optB88-vdW predicts that TaW₂N₃ (space group R32) has a DOS within ~0.2 eV of EF of 0.487 states/eV per atom.

r²SCAN predicts that AsCrF6 (space group R-3) has a mass density of 3.850 g/cm³, a mean NN distance of 1.931 angstrom, a unit cell dimension c of 13.80 angstrom and a mean bond length between the As site and its 6 nearest neighbours of 2.047 angstrom.

mBEEF gives Ge₇Si (space group R3m) (remark: doubtful: it includes the strain energy of another functional's geometry) a formation energy from the elements of 0.0 eV/atom.

SCAN predicts that GeZr₃C₃Sn (space group Pmm2) has a DOS within ~0.2 eV of EF of 0.440 states/eV per atom.

MS2 gives AuAlSe₂ (space group P4̄m2) (remark: doubtful: it includes the strain energy of another functional's geometry) a formation energy from the elements of -0.3 eV/atom.

LDA predicts that Hf₂PtAl₃ (space group Cmmm) has an atomic volume of 17 Å³ per atom.

PBEsol predicts that VW₂N₃ (space group P6̄2c) has a DOS within ~0.4 eV of EF of 0.515 states/eV per atom, a VRH shear modulus G of 238.9 GPa, a Young's modulus (Voigt–Reuss–Hill average) of 596.4 GPa, a largest normal-mode wavenumber at the simulation cell's Brillouin-zone center of 650.0 cm-1, a Poisson's ratio (Voigt–Reuss–Hill average) of 0.248 and a longitudinal wave speed cL in a polycrystal of 7.311 km s⁻¹.

vdW-DF-cx gives CsAu₂Cl₂I (space group P2₁/m) a formation energy from the elements of -0.9 eV/atom.

r2SCAN+rVV10 predicts that NiAg₃ (space group I4/mmm) has an atomic volume of 15 Å³ per atom.

PBEsol predicts that Sc₂TaRu₃Si₃ (space group Amm2) (remark: without LO-TO splitting) has a highest-frequency Γ mode without LO–TO splitting of 427 cm-1.

PBEsol predicts that PbGe₉ (space group I4̄m2) has a formation energy from the elements of 0.1 eV/atom.

r²SCAN predicts that TaTiSi₄ (space group C2/m) has a mass density of 6.594 g/cm³, a mean NN distance of 2.652 angstrom, a lattice parameter a of 8.792 angstrom, a b-axis lattice constant of 3.244 angstrom, a unit cell dimension c of 6.479 angstrom and a ∠(a, c) of the conventional cell of 111.6 degrees.

HSE06 predicts that NiB (space group I41/amd) (remark: doubtful: it includes the strain energy of another functional's geometry) has an energy per atom referenced to the Cmcm structure of 31.69 meV/atom.

PET-MAD-S 1.6 (machine-learned potential) gives LaBN₂ (space group R3̄m) an atomic volume of 17 Å³ per atom. Experimentally, LaBN2 (P-1) has a volume of 12.64 Å³/atom (diffraction).

HSE06 gives SrBa (space group Pm3̄m) a DOS within ~0.2 eV of EF of 1.319 states/eV per atom and an average Fermi velocity of 2.701 10⁵ m/s.

LDA predicts that B1 CdO (uniaxially strained by -1.6% along [001]) has an atomic volume of 12 Å³ per atom. In the lab, unstrained CdO (Fm-3m) shows a volume of 12.94 Å³/atom (diffraction).